Simulation summary

quartz-type BeF<sub>2</sub> in #152 (+2.25% shear, axes [11-20] and [0001]) was studied in MACE-MPA-0+D3(BJ) (machine-learned potential), where its strain energy equals 0.618 meV/atom and its shearing stress equals 0.746 GPa.

Within DFT-PBE, Al<sub>3</sub>BGa<sub>2</sub>P<sub>6</sub> in #156 is found to have an effective mass of electrons of 0.20 m0.

Si<sub>4</sub>VW in #12 ((001) in-plane biaxial strain of +2%) was studied in DFT-PBE, where its longest center-to-vertex distance in the V coordination polyhedron equals 2.674 Å and its (001) out-of-plane strain equals -1.190 %.

A 2D sheet of Se<sub>2</sub>Zr (uniaxially strained in-plane by +1.5%, normal to a shortest lattice vector) was studied in DFT-PBE, where its IP equals 5.52 eV.

A 2D sheet of Se<sub>2</sub>W was studied in LAK, where its computed E<sub>gap</sub> equals 1.63 eV.

Within PET-OMat-S (machine-learned potential), FeO<sub>6</sub>Pb<sub>2</sub>Tl<sub>2</sub> in #139 (remark: doubtful: it relaxed to a cell whose proportions differ from the given one's by over 8%; without LO-TO splitting) is found to have a highest phonon wavenumber at q = 0 (without LO–TO splitting) of 578 cm^-1.

Within PET-OMat-S (machine-learned potential), GeSi<sub>2</sub> in #8 is found to have an average volume per atom of 21.4 A^3/atom.

Cu<sub>6</sub>MoZr in #25 was studied in DFT (LDA), where its computed E<sub>gap</sub> equals 0.00 eV.

Within DFT-PBEsol, Ga<sub>2</sub>RhRu in #225 (lattice fixed to that of RuCoGa<sub>2</sub>) is found to have a K<sub>0</sub> of 303 GPa.

MgSSeZn in #156 (+0.8% uniaxial deformation along [0001]) was studied in DFT-PBEsol, where its static dielectric constant equals 8.4.

Within PET-OMAD-S (machine-learned potential), VTiCN in P4/mmm (remark: without LO-TO splitting) is found to have a highest phonon wavenumber at q = 0 (without LO–TO splitting) of 644 cm^-1.

CGaRu<sub>3</sub> in #221 (lattice fixed to that of ZrRu<sub>3</sub>C) was studied in DFT-r2SCAN, where its computed E<sub>gap</sub> equals 0.00 eV.

Within PBE0@PBE, rock-salt BaO in Fm-3m (at 1 GPa) is found to have a computed E<sub>g</sub>^dir of 4.261 eV. Experimentally, BaO (NaCl type, Fm-3m) at ambient pressure has a smallest direct gap of 3.98 eV (single crystal, 2 K, direct gap at X point).

Within DFT-PBEsol, As<sub>3</sub>GaIn<sub>5</sub>N<sub>3</sub> in #8 is found to have an average of the 4 shortest interatomic distances from the N site of 2.218 Å.

Within DFT-PBE, ordered Ta<sub>0.5</sub>Nb<sub>0.5</sub>N in #187 (+1.2% uniaxial deformation along [1-100]) is found to have an average volume per atom of 11.0 A^3/atom.

Within rigid-ion Morse (force field), tetragonal GeO<sub>2</sub> (+2.4% equibiaxial strain in (001), other strain components zero) is found to have a strain energy of 18.75 meV/atom and a mean in-plane normal stress in the tension-positive convention of 12.27 GPa.

TaVW2 in P2/m was studied in DFT-PBE, where its average volume per atom equals 15.9 A^3/atom.

B2 AlRh in #221 was studied in DFT-PBE, where its Hill-averaged Poisson ratio equals 0.300, its polycrystalline longitudinal sound velocity equals 6.275 km/s, its transverse acoustic velocity v<sub>T</sub> in polycrystalline form equals 3.351 km/s and its Debye temperature from elastic constants equals 467.4 K.

Within DFT-PBE, AlCu<sub>2</sub>GaO<sub>4</sub> in #164 (+2.4% equibiaxial strain in (0001), other strain components zero) is found to have a computed E<sub>g</sub>^dir of 1.900 eV.

AlAsINa in #69 was studied in DFT-PBE, where its average volume per atom equals 28.1 A^3/atom.

HfO<sub>6</sub>Pb<sub>2</sub>Zr in #99 ((110) in-plane biaxial strain of -1.6%) was studied in DFT-r2SCAN, where its lattice parameter along the a axis equals 5.819 Å, its c-axis lattice parameter equals 4.159 Å, its mass density equals 9.201 g/cm3, its average nearest-neighbor distance ⟨d<sub>NN</sub>⟩ equals 2.126 Å, its shortest Hf nearest-neighbour distance equals 1.975 Å and its longest center-to-vertex distance in the Hf coordination polyhedron equals 2.184 Å.

Li2TaNbP2Cl2 in P-6m2 was studied in r2SCAN+D3(BJ)+SOC (remark: doubtful: it includes the strain energy of another functional's geometry), where its formation enthalpy equals -0.78 eV per atom.

Co<sub>6</sub>TaW in #187 ((10-10) in-plane biaxial strain of +1%) was studied in MACE-MPA-0 (machine-learned potential), where its average volume per atom equals 12.1 A^3/atom.

Within HSE03, Ca<sub>2</sub>CrO<sub>6</sub>Ti in #123 is found to have a maximum local spin moment of 1.724 μB.

Within rev-vdW-DF2, InN<sub>3</sub>ScY in #107 ((100) in-plane biaxial strain of +2%) is found to have a computed E<sub>g</sub>^dir of 0.605 eV.

Within DFT (LDA), PtS<sub>2</sub> in #164 ((0001) in-plane biaxial strain of +0.8%) (remark: without LO-TO splitting) is found to have a highest phonon wavenumber at q = 0 (without LO–TO splitting) of 337 cm^-1. Experiment gives PtS2 (P-3m1) a highest zone-centre phonon of 343 cm⁻¹ (film, Raman).

Within DFT-PBE, a 2D sheet of O<sub>5</sub>V<sub>2</sub> (+1.2% uniaxial strain along the shortest lattice vector) is found to have a transverse in-plane strain ε<sub>trans</sub> of -0.944 %.

GaBNP in P-6m2 was studied in PBE+D3, where its average volume per atom equals 15.6 A^3/atom.

O<sub>6</sub>RuSnSr<sub>2</sub> in #87 (uniaxial [001] strain of +1.6%, laterally clamped) was studied in DFT-PBEsol, where its total magnetic moment per atom equals 0.20 μB per atom.

InNa in #59 (lattice fixed to that of NaCd) was studied in MACE-MPA-0 (machine-learned potential) (remark: doubtful: it relaxed to a cell whose proportions differ from the given one's by over 8%; without LO-TO splitting), where its highest phonon wavenumber at q = 0 (without LO–TO splitting) equals 182 cm^-1.

Pt2GeSi in Pmma (-1% biaxial strain in the (001) plane) was studied in DFT-r2SCAN (remark: doubtful), where its average DOS within approximately ±0.2 eV of the Fermi level equals 0.157 states/eV per atom and its strain energy equals 2.521 meV/atom.

Within PBE+D3(BJ), VPtS2Se2 in C2/m is found to have an average of the 6 shortest interatomic distances from the V site of 2.428 Å.